First-principles data

Q: What does HSE06 give for ordered Sc₀.₇₅Al₀.₂₅N [Pm-3m] (+1.5% biaxial strain in the (001) plane)?
A: The volume per atom is 11 Å³/atom.

Q: What does r²SCAN+rVV10 give for C2F6S [P21/m]?
A: The volume per atom is 13 Å³/atom.

Task: estimate the vdW-DF3-opt2 result for YSbV₂O₈ [I-4m2].
Answer: lowest zone-center optical phonon frequency (negative if imaginary) -34.09 1/cm

In experiments on Ca3NBi (Pm-3m), the volume is 23.36 Å³/atom (diffraction).
Task: estimate the PET-OMAD-S (machine-learned potential) result for antiperovskite Ca3NBi [Pm-3m].
Answer: volume per atom 23 Å³/atom